| compound | symmetry | system | method | remark | result | measured |
|---|---|---|---|---|---|---|
| CdCl2-type CdBr2 | R-3m | - | HSE03 | - | computed bandgap energy 3.7 eV | band gap 4.47 eV |
| Al2TeSe | R3m | - | optB88-vdW | - | orientationally averaged effective hole mass (harmonic average) 0.350 m_e | - |
| Ni-Co-Al compound NiCo2Al2 | P3m1 | - | DFT-LDA | doubtful | total magnetic moment per atom 0.2 μB/atom | - |
| ordered ReS1.5Se0.5 | P3m1 | - | r²SCAN+rVV10 | - | density of states within about 0.2 eV of the Fermi energy 0.931 states/eV per atom | - |
| rutile SnO2 | P42/mnm | - | PET-MAD-S 1.6 (machine-learned potential) | without LO-TO splitting | ω_max(Γ) 758 cm-1 | highest zone-centre phonon 773 cm⁻¹ (rutile (cassiterite), Raman) |
| W-Nb compound WNb3 | Pmma | - | PET-OMAD-S (machine-learned potential) | - | formation energy 0.0 eV/atom | - |
| Sr3CoNiO6 | R-3c | - | r²SCAN | - | total magnetic moment per atom 0.3 μB/atom | - |
| BiNiO2S | P4mm | - | GGA-PBE | - | ρ 7.112 g/cm^3; average nearest-neighbor distance 2.095 angstrom; a 3.794 angstrom; lattice parameter c 5.382 angstrom; average Ni-site bond length (5 nearest neighbors) 2.011 angstrom | - |
| gadolinium yttrium silicide (GdYSi4) | I-4m2 | [001]–[100] shear strain: +3.38% | GGA-PBEsol | - | average nearest-neighbor distance 2.549 angstrom; shortest Y–neighbor distance in the first coordination shell 2.994 angstrom; longest center-to-vertex distance in the Y coordination polyhedron 3.166 angstrom | - |
| Ti2CN | Cmmm | [100]–[010] shear strain: +3% | GFN1-xTB (tight binding) | - | energy difference ΔE with respect to the unstrained lattice 3.137 meV per atom; σ_shear 3.499 GPa | - |
| barium scandium tantalum oxide (Ba2ScTaO6) | Pmm2 | uniaxial [100] strain of -1.5% | GGA-PBEsol | - | me* 0.53 m_e | - |
| CuPt-ordered Ga0.5Al0.5As | - | - | GGA-PBEsol | - | volume 23 Å3/atom | - |
| kyanite (Al2SiO5) | P-1 | uniaxial [001] strain of +1% | GGA-PBE | - | orientationally averaged effective hole mass (harmonic average) 2.529 m_e; energy difference ΔE with respect to the unstrained lattice 0.756 meV per atom; uniaxial stress σ (positive in tension) 2.806 GPa | - |
| Mn2P2S3Se3 | R3 | - | GGA-PBE | - | largest on-site spin moment 4.073 μB | MnPS1.5Se1.5 (alloy, layered rhombohedral, MnPSe3 type, R-3): ordered moment 4.37 μB (for Mn, 15 K, neutron magnetic PDF) |
| ordered W0.5Mo0.5Se2 | - | 2D sheet | GGA-PBE | - | ionisation energy 5.2 eV | - |
| Zn5SSe4 | R3m | +1% biaxial strain in the (0001) plane | PET-MAD-S 1.6+D3(BJ) (machine-learned potential) | - | energy difference ΔE with respect to the unstrained lattice 1.791 meV per atom; average in-plane stress (σxx + σyy)/2 (tensile > 0) 1.315 GPa | - |
| sodium palladium carbide (Na2PdC2) | P-3m1 | - | r²SCAN | doubtful | orientationally averaged effective hole mass (harmonic average) 0.757 m_e | - |
| strontium lanthanum bismuth oxide (Sr2LaBiO6) | P4/mmm | - | GGA-PBE | - | volume 18 Å3/atom | - |
| ordered Hf0.6Zr0.4N | I4/mmm | - | r²SCAN | - | computed bandgap energy 0.0 eV | - |
| ZnIn2SiO6 | I4/m | - | PBE0@PBE | doubtful: the step to a band edge, which was taken from another method's bands, may not hold here | computed bandgap energy 2.8 eV | - |
| barium zirconium manganese oxide (Ba2ZrMnO6) | P4/mmm | - | GGA-PBE | not the ground state | DOS(EF) 0.125 states/eV per atom; spin polarization near the Fermi level 99.99 %; largest on-site spin moment 2.465 μB | - |
| calcium cadmium fluoride (CaCdF4) | P4/mmm | biaxially strained by -1.6% in the (100) plane | GGA-PBE | - | orientationally averaged effective hole mass (harmonic average) 2.015 m_e; energy difference ΔE with respect to the unstrained lattice 3.365 meV per atom; average in-plane stress (σxx + σyy)/2 (tensile > 0) -2.144 GPa | - |
| ordered Mg0.75Cd0.25F2 | Cmmm | uniaxial [100] strain of +4.5%, laterally clamped | GGA-PBEsol | doubtful | orientationally averaged effective hole mass (harmonic average) 1.596 m_e | - |
| Ru | Fm-3m | - | GGA-PBE | - | elastic modulus C44 251.8 GPa; Poisson's ratio νH in the Hill approximation 0.242; polycrystalline P-wave velocity 6.818 km/s; S-wave velocity of the polycrystalline material 3.976 km/s; Debye temperature derived from elastic moduli 547.1 K | Ru (P63/mmc): longitudinal speed of sound 6.78 km/s (single crystal, 295 K), Debye temperature 555 K (compiled low-temperature limit); Ru (hcp, P63/mmc): Poisson's ratio 0.25 (298 K, annealed), transverse speed of sound 3740 m/s |
| lithium manganese vanadium oxide (Li2MnV3O8) | R-3m | under 2 GPa | MACE-MPA-0 (machine-learned potential) | - | volume 11 Å3/atom | - |
| rocksalt NaF | - | uniaxial [110] strain of -2% | GW (G0W0@PBE) | - | computed direct band gap 10.38 eV | unstrained NaF (Fm-3m): band gap 11.5 eV |
| Ge11Sn3 | Cm | - | PET-OMAD-S (machine-learned potential) | - | compression modulus 56 GPa | - |
| strontium scandium niobium selenide (Sr4ScNbSe8) | C2/m | under 6 GPa | GGA-PBE | - | volume 26 Å3/atom | - |
| calcium hydride (CaH2) | Fm-3m | under 3 GPa | PET-OMat-S+D3(BJ) (machine-learned potential) | without LO-TO splitting | ω_max(Γ) 1028 cm-1 | - |
| ordered MnS0.5Te0.5 | P3m1 | - | optB88-vdW | - | formation energy -0.4 eV/atom | - |
| strontium nickel molybdenum oxide (Sr2NiMoO6) | Fm-3m | biaxially strained by +2% in the (001) plane | PET-OMat-S (machine-learned potential) | - | volume 13 Å3/atom | unstrained Sr2NiMoO6 (I4/m): volume 12.16 Å³/atom (diffraction) |
| MoVS2Se2 | P3m1 | +2.4% (0001) biaxial strain, out-of-plane dimension fixed | DFT-LDA | doubtful: the average over energy may be far from the value at the Fermi level itself, and can even change the other way | density of states within about 0.2 eV of the Fermi energy 0.359 states/eV per atom; spin polarization near the Fermi level -42.05 % | - |